Computed values

According to DFT-HSE06, CsTmCdTe3 in Cmcm, #63 (on the r2SCAN+rVV10 structure) (remark: 4f levels left out) has a calculated energy band gap of 2.20 eV. Experimentally, it has a band gap of 2.01 eV (orthorhombic).
At the LC-ωPBE level, PbVO3Cl in Pnma, #62 (on the r2SCAN+rVV10 structure) shows a calculated energy band gap of 8.26 eV. Experimentally, it has a band gap of 2.25 eV (powder, diffuse reflectance).
According to SCAN, rhodochrosite (MnCO3) in R-3c has a mean atomic volume of 10.1 Å^3/atom. In the lab, it shows a volume of 10.32 Å³/atom (diffraction).
At the RPA level, rutile TiO2 (on the r2SCAN structure) (remark: from hcp Ti) shows a formation enthalpy of -3.19 eV/atom. In the lab, it shows a formation enthalpy of -912 kJ/mol (rutile, 298 K).
According to DFT-PBEsol, NaYbS2 in R-3m has a formation enthalpy of -1.61 eV/atom.
According to DFT-PBEsol, Heusler Co2MnSi in Fm-3m has a spin magnetic moment of Co of 1.08 μ_B and a spin magnetic moment of Mn of 2.83 μ_B. As measured, Co2MnSi (Fm-3m) has an ordered moment of 0.75 μB (Heusler, for Co) and an ordered moment of 3.57 μB (Heusler, for Mn).
At the MACE-MPA-0 (a learned potential that was trained on PBE), at its own relaxed structure and not DFT's level, Ru2VSi in Fm-3m shows a mean atomic volume of 12.9 Å^3/atom.
At the DFT-r2SCAN level, GdRh2Si2 in I4/mmm shows a formation enthalpy of -1.17 eV/atom.